First-principles data

| Crystal | Space group | observed | Functional | Remark | top zone-centre optical mode [cm-1] |
|---|---|---|---|---|---|
| VScBa2O6 | Fm-3m | - | r²SCAN | without LO-TO splitting | 755 |
| sulvanite-type NbCu3Te4 | - | - | r2SCAN+rVV10 | without LO-TO splitting | 264 |
| VAlCa2O6 | R-3 | - | r²SCAN | without LO-TO splitting | 842 |
| Al3Sc5O12 | Ia-3d | - | r²SCAN | without LO-TO splitting | 868 |
| TlRb3F6 | P21/c | - | r²SCAN | without LO-TO splitting | 449 |
| ordered Hf0.5Ti0.5O2 | P2/c | - | r²SCAN | without LO-TO splitting | 802 |
| Pb2TlTe2Br | I4/mmm | - | r2SCAN+rVV10 | without LO-TO splitting | 107 |
| zircon-type ScPO4 | I41/amd | - | r²SCAN | without LO-TO splitting | 1081 |
| Ba4Sb2O | I4mm | - | r²SCAN | without LO-TO splitting | 219 |
| K2NiF6 | Fm-3m | highest zone-centre phonon 658 cm⁻¹ (nu3 Ni-F stretch) | r2SCAN+rVV10 | without LO-TO splitting | 659 |
| Hg2SnBr6 | P-1 | - | r2SCAN+rVV10 | without LO-TO splitting | 223 |
| K3AuPo2 | R-3c | - | r2SCAN+rVV10 | without LO-TO splitting | 165 |
| Nb2PdO6 | Immm | - | r²SCAN | without LO-TO splitting | 858 |
| B6O | R-3m | - | r²SCAN | without LO-TO splitting | 1152 |
| huntite-type thulium aluminium borate | - | - | r²SCAN | without LO-TO splitting | 1349 |
| RbLiPb2Te3 | R3m | - | r2SCAN+rVV10 | without LO-TO splitting | 340 |
| Li2MoO4 (lithium orthomolybdate) | Pmn21 | - | r2SCAN+rVV10 | without LO-TO splitting | 921 |
| LaCN2F | Cmcm | - | HSE06 | without LO-TO splitting | 2106 |
| PbO | P4/nmm | - | HSE06 | without LO-TO splitting | 429 |
| La2Si6O15 | R-3c | - | r²SCAN | without LO-TO splitting | 1220 |
| Te7O12F4 | C2 | - | r2SCAN+rVV10 | without LO-TO splitting | 793 |
| Pb2KSbTe4 | C2/m | - | r2SCAN+rVV10 | without LO-TO splitting | 147 |
| PbBaF4 | P4/mmm | - | HSE06 | without LO-TO splitting | 324 |
| KMgP | P4/nmm | - | r²SCAN | without LO-TO splitting | 347 |
| cotunnite-type plumbous bromide | - | - | r2SCAN+rVV10 | without LO-TO splitting | 150 |
| CsAgBr2 | Cmcm | - | r²SCAN | without LO-TO splitting | 149 |
| AlLi2KF6 | Imm2 | - | r2SCAN+rVV10 | without LO-TO splitting | 631 |
| cubic strontium difluoride | Fm-3m | highest zone-centre phonon 383 cm⁻¹ (fluorite, 300 K) | r²SCAN | without LO-TO splitting | 289 |
| LiRaBr3 | I4/mcm | - | r2SCAN+rVV10 | without LO-TO splitting | 301 |
| CaCs2F4 | I4/mmm | - | r²SCAN | without LO-TO splitting | 392 |
| BaF2 (barium difluoride) | P-3m1 | BaF2 (fluorite, Fm-3m): highest zone-centre phonon 240.9 cm⁻¹ (single crystal, 300 K, Raman spectroscopy) | r2SCAN+rVV10 | without LO-TO splitting | 256 |
| Pb2GeS4 | P21 | - | r2SCAN+rVV10 | without LO-TO splitting | 405 |